When Mg2TiSn (space group P4/mmm) is calculated with HSE06, the bulk modulus is 74 GPa.
When PtAgCu3 (space group R3m) is calculated with PBEsol, the bulk modulus is 177 GPa.
When ordered InP0.4As0.6 (space group R3m) is calculated with PET-MAD-S 1.6 (machine-learned potential), the bulk modulus is 59 GPa.
When WCuAl (space group Imma) is calculated with EAM (force field), the bulk modulus is 171 GPa.
We ran PET-OMat-S (machine-learned potential) on InGa2Al3Sb6 (space group P3m1) and found that its bulk modulus is 43 GPa.
We ran PET-MAD-S 1.6 (machine-learned potential) on VAu3 (space group P4/mmm) (remark: not the ground state) and found that its bulk modulus is 135 GPa.
When Ga2AlBAs4 (space group I-42m) is calculated with PBEsol, the bulk modulus is 83 GPa.
We ran PET-MAD-S 1.6 (machine-learned potential) on In3Ga3Sb2AsP3 (space group Cm) and found that its bulk modulus is 58 GPa.
When CdPt3O6 (space group Cmmm) is calculated with PBEsol, the bulk modulus is 219 GPa.
When LaVO4 (lanthanum vanadate) (space group I41/a) (started as C2/c) is calculated with PBEsol, the bulk modulus is 136 GPa. When LaVO4 (P21/c) is measured, the bulk modulus is 106 GPa (equation of state).
We ran PBEsol on TiMoSb (space group I4mm) and found that its bulk modulus is 168 GPa.
We ran r²SCAN on ordered Sn0.25Ge0.75S0.25Te0.75 (space group Pm) and found that its bulk modulus is 30 GPa.
We ran PET-OMat-S (machine-learned potential) on NbVIr2 (space group P4/mmm) and found that its bulk modulus is 255 GPa.
When Mg2La3In (space group Cmmm) is calculated with PBEsol, the bulk modulus is 40 GPa.
When CoAl2 (space group P4/mmm) is calculated with HSE12, the bulk modulus is 142 GPa.
We ran rVV10 on HfZrS2Te2 (space group P-3m1) and found that its bulk modulus is 32 GPa.
When K2PdF3Br (space group Amm2) is calculated with r²SCAN, the bulk modulus is 25 GPa.
When Hf2GaBi3 (space group P-4m2) is calculated with HSE06, the bulk modulus is 86 GPa.
When AgCu (space group P4/nmm) is calculated with PBEsol, the bulk modulus is 136 GPa.
When NbAgCo4 (space group F-43m) is calculated with PBEsol, the bulk modulus is 222 GPa.
We ran PET-OMAD-S (machine-learned potential) on Ga2AlP2As (space group I-4m2) and found that its bulk modulus is 75 GPa.
When B2NP (space group P-4m2) is calculated with PBEsol, the bulk modulus is 232 GPa.
We ran PBEsol on Ti3Fe2Zn (space group P4/mmm) and found that its bulk modulus is 174 GPa.
When ScAl2N3 (space group I-4m2) is calculated with WC, the bulk modulus is 177 GPa.
We ran PBEsol on CdAg2TiS4 (space group I-4) and found that its bulk modulus is 66 GPa.
We ran EAM (force field) on NiCu2Al (space group F-43m) and found that its bulk modulus is 110 GPa.
We ran PBEsol on ordered MgMnS1.5Se0.5 (space group R3m) (remark: not the ground state) and found that its bulk modulus is 59 GPa.
When TiNbZn2 (space group P4/mmm) is calculated with PBEsol, the bulk modulus is 142 GPa.
When LaY3Sb2Se2 (space group Pm) is calculated with PET-OMat-S (machine-learned potential), the bulk modulus is 64 GPa.
We ran SevenNet-0+D3(BJ) (machine-learned potential) on Mg4CdZnO6 (space group P-3m1) and found that its bulk modulus is 152 GPa.
We ran HSE06 on TiNbAu (space group P4/nmm) and found that its bulk modulus is 162 GPa.
We ran PET-OMAD-S (machine-learned potential) on ordered Cd0.5Zn0.5Se0.75Te0.25 (space group Cm) and found that its bulk modulus is 52 GPa.